Simulation summary

Ti2Ni2GeSi in P21/m, +0.5% biaxial strain in the (010) plane; r²SCAN; volume 13 Å³ per atom
ordered Mg₁.₅Cd₀.₅NI in Cmm2; PBE+D3; volume 23 Å³ per atom
EuIn₂As₂ in P6₃/mmc; PBE+U; volume 29 Å³ per atom [measured: volume 27.42 Å³/atom (90 K, diffraction)]
PdNi3In2 in P-6m2, -0.5% biaxial strain in the (0001) plane; PBEsol; volume 16 Å³ per atom
LiGaO₂ (lithium gallium oxide) in Cmmm; SevenNet-l3i5 (machine-learned potential); volume 12 Å³ per atom [measured: LiGaO2 (Pna21): volume 10.75 Å³/atom (diffraction)]
ordered SnZrS₀.₅Se₃.₅ in P3m1; rev-vdW-DF2; volume 25 Å³ per atom
Ba₃TiO₅ in I4/mcm; SevenNet-0 (machine-learned potential); volume 18 Å³ per atom
Sn₃Se₂Te in P3̄m1, -0.75% biaxial strain in the (0001) plane; PBEsol; volume 27 Å³ per atom
Sr3SiSe in P3m1; PBE; volume 35 Å³ per atom
Li₃Ag₃I₅Br in P3m1; SevenNet-l3i5 (machine-learned potential); volume 28 Å³ per atom
antifluorite sodium telluride, +1.6% uniaxial strain along [111]; PBE; volume 33 Å³ per atom [measured: unstrained Na2Te (Fm-3m): volume 32.42 Å³/atom (diffraction)]
CrSnO₄ in Cmmm; MACE-MPA-0 (machine-learned potential); volume 11 Å³ per atom